Simulation summary

A sheet of PbAsSe was studied in HSE06@PBE, where its calculated lowest direct bandgap equals 1.428 eV. Within DFT (PBE), orthorhombic Cr1 Ge1 Te2 [#58] is found to have a total magnetic moment per atom of 1.00 μB per atom. ZrWTi2Si4 [Pmm2] was studied in DFT (PBE), where its E_f equals -0.36 eV/atom. monoclinic S3 Se3 Sn8 Te2 [#6] (under uniaxial strain of -3% in the [100] direction) was studied in optB88-vdW (remark: doubtful: the k-points may have missed a band edge, or a crossing of bands), where its calculated bandgap equals 0.54 eV. Pt2Cu3Al5 [P4/mmm] (-1.5% biaxial strain in the (001) plane) was studied in EAM (force field) (remark: doubtful: it relaxed to a cell whose proportions differ from the given one's by over 8%), where its atomic volume equals 14.8 A^3/atom. Within DFT (PBEsol), rock salt titanium carbide [#225] (remark: without LO-TO splitting) is found to have a maximum zone-center phonon frequency (no LO-TO splitting) of 541 cm⁻¹. rhombohedral sodium bismuthate (NaBiO3) [#161] (starting from the R3c structure) was studied in WC (remark: doubtful: it includes the strain energy of another functional's geometry), where its E_f equals -1.13 eV/atom. rhombohedral Cd1 Pb3 S1 Se3 [#160] (+2% equibiaxial strain in (0001), other strain components zero) was studied in hybrid DFT (HSE06), where its calculated lowest direct bandgap equals 0.963 eV. clinopyroxene CaCoSi2O6 (spin-unpolarized) was studied in DFT (PBEsol), where its atomic volume equals 10.7 A^3/atom. As measured, CaCoSi2O6 (C2/c) has a volume of 11.09 Å³/atom (diffraction). Within GW (G0W0@PBE), cinnabar mercury telluride is found to have a calculated lowest direct bandgap of 0.909 eV. In experiments on HgTe (F-43m), the band gap is 0.0 eV (300 K). Within DFT (PBEsol), fluorite-type CoSi2 [Fm-3m] (-3% uniaxial strain along [111]) is found to have a lowest zone-center optical phonon frequency (negative if imaginary) of 344.5 cm⁻¹. Within DFT (PBE), tetragonal B2 Co2 La1 [#139] is found to have an atomic volume of 13.3 A^3/atom. Within PET-MAD-S 1.6 (machine-learned potential), hcp iridium (biaxially strained by -2% in the (0001) plane) is found to have an atomic volume of 14.0 A^3/atom. In experiments on unstrained Ir (Fm-3m), the volume is 14.15 Å³/atom (diffraction). SiSn [P63mc] (+1% biaxial strain in the (0001) plane, other dimensions held) was studied in hybrid DFT (HSE06), where its calculated bandgap equals 0.55 eV. orthorhombic Hf1 N1 Ti1 [#65] (under uniaxial strain of -0.5% in the [100] direction) was studied in optB88-vdW, where its N(E) within ~0.2 eV of E_F equals 0.457 states/eV per atom, its E_strained − E_unstrained equals 0.345 meV/atom and its uniaxial stress (+ tensile, − compressive) equals -1.591 GPa. Within PBE0@PBE, an isolated sheet of As1 Cl1 Lu1 Tl1 (remark: doubtful) is found to have an IP of 5.68 eV.